- Cu16Cd7SnSi8Se24S8 (space group No. 8): r2SCANh volume 21.6 Å³ per atom
- Mg8B56C (space group Pmm2), no spin: r²SCAN volume 7.9 Å³ per atom
- LaAuTe2 (space group No. 57): r2SCAN+rVV10 volume 29.2 Å³ per atom
- Cr7(PO4)6 (space group No. 2): r2SCANh volume 10.8 Å³ per atom
- tetragonal NaTaO3 (space group No. 127): r2SCAN+rVV10 volume 11.8 Å³ per atom; vs observed: NaTaO3 (Pnma): volume 11.74 Å³/atom (diffraction)
- Ni3Pt4Al (space group No. 139): r²SCAN volume 13.3 Å³ per atom
- Li3OCl (space group No. 221): r2SCAN+rVV10 volume 11.3 Å³ per atom
- Hf4GaAlC2 (space group No. 187): LDA volume 15.7 Å³ per atom
- KC4O3N2H4Br (space group No. 14): r²SCAN volume 12.9 Å³ per atom; vs observed: volume 12.91 Å³/atom (298 K, diffraction)
- Gd3Ta12SbO36 (space group No. 8): r²SCAN volume 12.7 Å³ per atom
- TaV2O6 (space group No. 1): HSE06 volume 11.4 Å³ per atom
- Zr6C3O2 (space group No. 12): r²SCAN volume 13.8 Å³ per atom
- CuScSeS (space group No. 156): r2SCAN+rVV10 volume 19.5 Å³ per atom
- CaMg2As2 (space group P-3m1): r²SCAN volume 23.3 Å³ per atom; vs observed: volume 23.26 Å³/atom (diffraction)
- Li2V3Si3O10 (space group No. 15): r2SCAN+U volume 10.8 Å³ per atom
- NbGaGe (space group No. 63): r²SCAN volume 16.3 Å³ per atom
- rock salt LaTe (space group No. 225): PBEsol volume 32.6 Å³ per atom; vs observed: volume 32.91 Å³/atom (diffraction)
- Sr2CuO2Cl (space group No. 166): r²SCAN volume 21.3 Å³ per atom; vs observed: Sr2CuO2Cl (P3121): volume 21.34 Å³/atom (diffraction)
- Bi16SnO19(SO3)7 (space group No. 1): HSE06 volume 14.9 Å³ per atom
- Mn4SiP (space group No. 62): r²SCAN volume 12.5 Å³ per atom
- RbLa2Se3 (space group P63/mmc): r²SCAN volume 32.1 Å³ per atom
- LiBiS2 (space group No. 166): r²SCAN volume 21.5 Å³ per atom
- Cd8Al8BiSb7Te8 (space group No. 1): HSEsol volume 31.2 Å³ per atom
- NbOBr3 (space group No. 113): r2SCAN+rVV10 volume 26.0 Å³ per atom